Computed values

PbMgSeTe [R3m, rhombohedral] was studied in PBEsol, where its atomic volume equals 27 Å^3/atom.
Na3Co3GeO8 [P2/m, monoclinic] was studied in SevenNet-l3i5 (machine-learned potential), where its atomic volume equals 11 Å^3/atom.
In experiments on ScAlO3 (Pnma), the volume is 9.30 Å³/atom (293 K, diffraction). Within rigid-ion Morse (force field), ScAlO3 [R3c] is found to have an atomic volume of 10 Å^3/atom.
Within PBE, Y2InVO7 [Cm, monoclinic] is found to have an atomic volume of 16 Å^3/atom.
SiGe [Pmm2, orthorhombic] (+0.8% biaxial strain in the (001) plane) was studied in vdW-DF, where its atomic volume equals 24 Å^3/atom.
Ni4GeSi3 [Pm] (-3% biaxial strain in the (001) plane) was studied in PBEsol, where its atomic volume equals 12 Å^3/atom.
Within PBEsol, Si5C3Ge2 [R3m, rhombohedral] is found to have an atomic volume of 15 Å^3/atom.
As measured, unstrained CsCl (Pm-3m) has a volume of 34.84 Å³/atom (diffraction). Within PBE, alpha-CsCl [Pm-3m, cubic] (+0.75% biaxial strain in the (001) plane) is found to have an atomic volume of 38 Å^3/atom.